Calculated properties

CO2 (Pbcn) by SCAN+rVV10 => volume 13.2 Å³/atom [experiment: CO2 (Pa-3): volume = 14.82 Å³/atom (150 K, diffraction)]
LiTiPb2O6 (R3) by MACE-MPA-0 (machine-learned potential) => volume 13.8 Å³/atom
cubic perovskite barium bismuth oxide, under 8 GPa by LAK => volume 16.2 Å³/atom [experiment: BaBiO3 (C2/m) at ambient pressure: volume = 16.51 Å³/atom (diffraction)]
hexagonal niobium diboride by SevenNet-l3i5 (machine-learned potential) => volume 9.4 Å³/atom